DFT results

## WMo3S6Se2 (Cm), +3% biaxial strain in the (100) plane
PBE+D3(BJ) results
calculated E_gap: 0.48 eV

## trigonal Mg4GeSiO8 (P3m1)
mBJ results
average electron effective mass: 0.52 mₑ

## hexagonal NbTaN2 (P-6m2)
PET-OMat-S (machine-learned potential) results
B_0: 331 GPa

## trigonal PtNi (P3m1), biaxial ε_∥ = +0.8%, (11-20) plane
MEAM (force field) results
atomic volume: 13.4 A^3/atom

## trigonal Ta3WSe6Te2 (P3m1)
rev-vdW-DF2 results
remark: doubtful
DOS near E_F (about ±0.4 eV): 0.575 states/eV per atom

## orthorhombic TiZrPbSrO6 (Pmm2), uniaxial strain ε = +1.5% along [001]
SCAN results
harmonic average of the effective mass of holes over crystal directions: 0.577 mₑ

## rhombohedral CdSrF4 (R-3m)
PBEsol results
calculated direct band gap: 4.478 eV

## rhombohedral ZnCdO2 (R3m), +1% (11-20) biaxial strain, out-of-plane dimension fixed
PBE results
remark: without LO-TO splitting
ω_max(Γ): 498 cm⁻¹

## tetragonal Zr2Ba2N3F3 (P4mm), biaxial ε_∥ = -1.5%, (001) plane
PBE results
strain energy: 5.029 meV per atom
average in-plane stress (tensile positive): -3.014 GPa

## In3GaTe4, sheet, +1.5% biaxial strain in its plane
HSE06@PBE results
calculated E_gap: 1.58 eV

## Ca2RuTaO6 (I4/m)
r²SCAN results
remark: doubtful: it includes the strain energy of another functional's geometry
enthalpy of formation: -2.70 eV atom⁻¹

## In4AlP2As3 (C2)
HSE06+D3(BJ) results
calculated direct band gap: 1.273 eV

## Ca2PbF6 (P-3m1)
RPBE results
calculated E_gap: 5.05 eV

## tetragonal TaBiSr2O6 (I4/m)
MACE-MPA-0+D3(BJ) (machine-learned potential) results
atomic volume: 15.0 A^3/atom

## tetragonal Zn2SSe (P-4m2), biaxial ε_∥ = +1%, (001) plane
PBE results
calculated E_gap: 1.46 eV

## α-PbO2-type SnO2 (Pbcn), uniaxial strain ε = -2.25% along [100]
GW (G₀W₀@PBE) results
calculated direct band gap: 2.760 eV
experiment: SnO2 (Pbcn): band gap = 3.74 eV (film, optical transmission)